With rigid-ion Morse (force field), we obtain for GeSiO4 (space group Cmmm) (-3% biaxial strain in the (001) plane) a mean atomic volume of 8.5 Å3/atom. Calculations on In3BiSb4O12 (space group P1) with SevenNet-l3i5 (machine-learned potential) yield a mean atomic volume of 19.2 Å3/atom. With DFT-HSE06, we obtain for Ir2CuAgAl4 (space group C222, no. 21) a mean atomic volume of 13.9 Å3/atom. Calculations on Hf2Zr2CN3 (space group P4mm) with optB88-vdW yield a mean atomic volume of 12.2 Å3/atom. With vdW-DF3-opt2, we obtain for TiPt2S3Se3 (space group P3m1, no. 156) a formation energy per atom of -0.69 eV per atom. Calculations on ScNbO4 (space group I4_1/a, no. 88) with DFT-r2SCAN yield a mean atomic volume of 10.9 Å3/atom. Calculations on ZrCoGe2Si2 (space group R3m, no. 160) with DFT-PBEsol yield an intrinsic resistivity at 300 K of 20.9 μΩ-cm. With DFT-PBEsol, we obtain for InGaAsSb (space group R3m, no. 160) a mean atomic volume of 28.5 Å3/atom. Calculations on ZrIrAuZn (space group I-4m2, no. 119) with vdW-DF-cx yield a mean atomic volume of 16.1 Å3/atom. With DFT-r2SCAN, we obtain for HfNb3Ti2N6 (space group P3m1) a mean atomic volume of 10.4 Å3/atom. Calculations on In2AlBN4 (space group I-4, no. 82) (under uniaxial strain of -1% in the [110] direction) with TASK yield a calculated smallest direct gap of 2.280 eV. With DD-r2SCANH, we obtain for BaMoO4 (space group I4_1/amd, no. 141) a calculated smallest direct gap of 7.025 eV. As measured, BaMoO4 (I41/a) has an optical gap of 4.43 eV (at an unstated temperature, by optical absorption, on a single crystal). Calculations on NbMoGe4 (space group C2/m, no. 12) with DFT-PBEsol yield a near-Fermi-level density of states (DOS, window half-width ≈ 0.2 eV) of 0.312 states/eV per atom, a G_Hill of 131.1 GPa, a Young's modulus (Voigt–Reuss–Hill average) of 311.6 GPa, a ν_VRH of 0.189, an aggregate compressional wave velocity V_P of 6.294 km s⁻¹ and a polycrystalline transverse sound velocity of 3.899 km s⁻¹. Calculations on Li2InCl3 (space group Immm, no. 71) with DFT-r2SCAN yield a mean atomic volume of 22.3 Å3/atom. With PET-MAD-S 1.6 (machine-learned potential), we obtain for HfZr2Rh6Ga3 (space group Immm, no. 71) a polycrystalline transverse sound velocity of 2.467 km s⁻¹ and a Θ_D (elastic) of 330.4 K. With DFT (LDA), we obtain for BaCaCuIn (space group R3m, no. 160) a near-Fermi-level density of states (DOS, window half-width ≈ 0.2 eV) of 0.737 states/eV per atom and a Fermi-surface average of v_F of 3.341 10⁵ m/s.